Computed values

Compound, Symmetry, System, Functional, Remark, Result, expt.
Cu3Ge2Pd3, R-3m, at 4 GPa, LDA, -, density of states within about 0.2 eV of the Fermi level 0.408 states/eV per atom, -
Co4NbTa, F-43m, -1.6% uniaxial strain parallel to [001], PBE, -, "density of states within about 0.2 eV of the Fermi level 1.519 states/eV per atom; spin polarisation near the Fermi level -11.97 %; largest spin moment on one atom 0.254 μB; energy relative to the unstrained cell 2.840 meV/atom; uniaxial stress, positive in tension -4.333 GPa", -
As2CsCuGa, P-4m2, -, MS2, doubtful, density of states within about 0.2 eV of the Fermi level 0.199 states/eV per atom, -
SrCr2As2, I4/mmm, "+3.6% uniaxial strain along [001], other dimensions held", BLYP, -, density of states within about 0.2 eV of the Fermi level 0.692 states/eV per atom; largest spin moment on one atom 2.521 μB, "SrCr2As2 (I4/mmm): ordered moment 1.9 μB (for Cr, give or take 0.1, at 12 K, by neutron diffraction, on a polycrystal)"
Ag2Mg, C2/c, -, LAK, -, density of states within about 0.2 eV of the Fermi level 0.253 states/eV per atom, -
CGe3Si3Sn, Pm, biaxially strained by +2% in the (001) plane, SCAN, -, density of states within about 0.2 eV of the Fermi level 0.113 states/eV per atom, -
BeTa2, I4/mcm, -, PBEsol, -, "density of states within about 0.2 eV of the Fermi level 0.698 states/eV per atom; Drude plasma energy (mean over directions) 4.368 eV; Drude plasma energy (in the basal plane) 3.889 eV; Drude plasma energy (along c) 5.196 eV; resistivity times mean free path, ρλ (mean over directions) 10.40 10⁻¹⁶ Ω m²; resistivity times mean free path, ρλ (in the basal plane) 13.42 10⁻¹⁶ Ω m²", -
L12 MnPt3, Pm-3m, at 6 GPa, PBE, -, density of states within about 0.2 eV of the Fermi level 0.786 states/eV per atom; mean Fermi velocity 4.180 10⁵ m/s; spin polarisation near the Fermi level 30.22 %; largest spin moment on one atom 3.700 μB, "MnPt3 (Cu3Au type, Pm-3m) at ambient pressure: ordered moment 3.6 μB (for Mn, 77 K, atomically ordered)"